First-principles data

LDA predicts that CsCl-type CoFe has a net magnetic moment μ of 2.17 Bohr magnetons per atom. Measurements on it find a saturation moment per atom of 2.5 μB (0 K). PET-OMAD-S (machine-learned potential) predicts that tetragonal Ba4PbSn5O15 (space group P4/mmm, No. 123) ((001) plane strained biaxially by -1%) has a strain energy Es of 2.795 meV/atom and an average in-plane stress (σxx + σyy)/2 (tensile > 0) of -3.288 GPa. PBEsol predicts that monoclinic SnSi2 (space group Cm, No. 8) (uniaxial strain ε = +2.4% along [100]) has a volume of 24.6 Å³/atom. PBE gives rhombohedral ordered Sn0.1Si0.4Ge0.5 (space group R3m, No. 160) (-3% (0001) biaxial strain, out-of-plane dimension fixed) a density of states within about 0.2 eV of the Fermi energy of 0.097 states/eV per atom, a strain energy Es of 22.98 meV/atom and an average in-plane stress (σxx + σyy)/2 (tensile > 0) of -5.536 GPa. HSEsol gives orthorhombic Pb2SnTiO6 (space group Amm2, No. 38) a calculated E_gap of 3.13 eV. r2SCAN+rVV10 predicts that Ga2SeS (space group P-6m2) (-3.6% biaxial strain in the (0001) plane) has an out-of-plane strain ε⊥ for the (0001) orientation of 2.044 %. LDA predicts that VNbSe4 (space group P-6m2) (-0.8% biaxial strain in the (0001) plane) has a net magnetic moment μ of 0.13 Bohr magnetons per atom. r2SCAN gives Pt2SnSi (space group Pmn21) (-2% biaxial strain in the (001) plane) an a of 3.529 Å, a unit-cell edge length b of 6.163 Å, a c-axis lattice parameter of 6.235 Å, a mass density of 13.15 g/cc, an average nearest-neighbor distance ⟨dNN⟩ of 2.540 Å and a shortest Pt–neighbor distance in the first coordination shell of 2.454 Å. vdW-DF-C09 gives monoclinic ZrPdS4 (space group P2/m, No. 10) an E_f of -1.15 eV/atom. PBEsol gives tetragonal Pb3SnTi2O9 (space group P4mm, No. 99) ((001) plane strained biaxially by -1%) a strain energy Es of 0.392 meV/atom and an average in-plane stress (σxx + σyy)/2 (tensile > 0) of -0.586 GPa. PBEsol predicts that cubic KCrF3 (potassium chromium trifluoride) (space group Pm-3m, No. 221) has a maximum local spin moment of 3.695 Bohr magnetons. When KCrF3 (monoclinic perovskite (I112/m), C2/m) is measured, the ordered moment is 3.34 μB (for Cr, 10 K, neutron powder diffraction). PBE predicts that zinc-blende SiGe (space group F-43m) (-0.5% biaxial strain in the (001) plane) (remark: without LO-TO splitting) has a highest-frequency Γ mode without LO–TO splitting of 400 cm^-1. In the lab, Si0.5Ge0.5 (diamond-type random alloy, Fd-3m) shows a highest zone-centre phonon of 490 cm⁻¹ (film, 300 K, Raman scattering).